Calculated properties

LuSeF [Pmmn] / r²SCAN, of the electrons alone / double refraction: 0.664 / refraction index: 2.073
Ag₂HgC₂N₂Br₂ [P4mm] / r²SCAN+rVV10 / V/N: 25.5 Å^3/atom
gamma-LaB₃O₆ / HSE06 / V/N: 8.9 Å^3/atom [experimental value: LaB3O6 (C2/c): volume 10.60 Å³/atom (diffraction)]
AlGaMo₂B₂ [Amm2] / r2SCAN / enthalpy of formation: -0.41 eV/atom
NaBF₄ [Pmn2₁] / r2SCAN / V/N: 11.8 Å^3/atom [experimental value: NaBF4 (Cmcm): volume 12.11 Å³/atom (diffraction)]
InK₂BrCl₂ [Immm] / optB86b-vdW / V/N: 32.6 Å^3/atom
GaBaGeH [P3m1] / r²SCAN with independent particles and r²SCAN's gap, at long wavelengths / independent-particle birefringence Δn in the long-wavelength limit: 0.862 / n(0) (IPA): 3.96
rhombohedral GeTe, no spin / r²SCAN+rVV10 / density: 6.12 g/cm3 / crystal binding energy relative to isolated atoms: 3.33 eV/atom [experimental value: GeTe (R3m): density 6.2 g/cm³ (approximate), cohesive energy 589 kJ/mol, or 3.05 eV per atom (heats of formation)]
stannite SnHgCu₂Se₄, element: Cu / r²SCAN, harmonic / square root of the one-axis MSD of copper atoms at 298 K calculated with the r²SCAN functional: 0.143 angstrom
Au₂Sr₃O₆ [Pmmm] / r2SCAN / calculated energy band gap: 2.14 eV
NaMoO₆P [P2₁/c] / r2SCAN / density: 3.55 g/cm3 / formation energy ΔE_cp relative to the most competing phases: -28 meV atom⁻¹ / crystal binding energy relative to isolated atoms: 5.30 eV/atom
Cu₆KSe₆ [Fmmm], wavelength: 633, thickness: 10 / r²SCAN, for the best-conducting or the mean polarisation / lowest plasmon energy for the most conductive or the average polarisation: 1.92 eV
Lu₂NO₂Cl₅ [Cm] / rev-vdW-DF2 / magnetic moment per atom: 0.00 μ_B/atom
Sb2S3 [R-3m] / r2SCAN / magnetic moment per atom: 0.00 μ_B/atom
GaY₄Ge₃ [Pmm2] / r2SCAN / V/N: 23.0 Å^3/atom
cubic perovskite SrGeO₃ / DD-r²SCANH with spin-orbit coupling / calculated energy band gap: 3.06 eV [experimental value: band gap 2.7 eV (cubic perovskite)]
NaGeNbO₅ [Cc] / r²SCAN+rVV10 / density: 4.39 g/cm3 / formation energy ΔE_cp relative to the most competing phases: 14 meV atom⁻¹ / crystal binding energy relative to isolated atoms: 5.71 eV/atom
alpha-Ga2O3 [R-3c] / r²SCAN with independent particles and HSE06's gap, at 589 nm / double refraction at 589 nm (if that is longer than the direct-gap wavelength): 0.028 / real part of the refractive index at 589 nm (provided the direct gap exceeds the photon energy): 1.94
PtMg₂Li [Fm3̄m] / linear response in PBEsol / electron-phonon coupling strength: 0.27
CdAl2Se4 [Fd-3m] / r2SCAN / pressure dependence of the mean index of refraction d⟨n⟩/dP: -5.53 10⁻³ per GPa / maximum stress-optic coefficient: 39.35 per TPa / maximum M_2 (longitudinal acoustic mode): 13.06 10⁻¹⁵ s³/kg / highest value of the Brillouin figure n⁷p²/(ρv): 26.6 10⁻⁹ m² s/kg
Al₂MgCl₆ [R3̄] / r²SCAN+rVV10 / V/N: 26.0 Å^3/atom
KLaRhH6 [Pmmm] / r²SCAN+rVV10 / density: 4.46 g/cm3 / formation energy ΔE_cp relative to the most competing phases: 52 meV atom⁻¹ / crystal binding energy relative to isolated atoms: 3.27 eV/atom / DOS at E_F: 0.07 per eV per atom
AlScO₃ [R3c] / r2SCAN / high-frequency dielectric constant ε_∞: 3.90 / min. optical phonon freq. (Γ point): 242 cm⁻¹ / maximum zone-center phonon frequency with LO-TO splitting: 803 cm⁻¹
ordered Ba₀.₅Ca₀.₅O [R3̄m] / r²SCAN+rVV10 / V/N: 17.1 Å^3/atom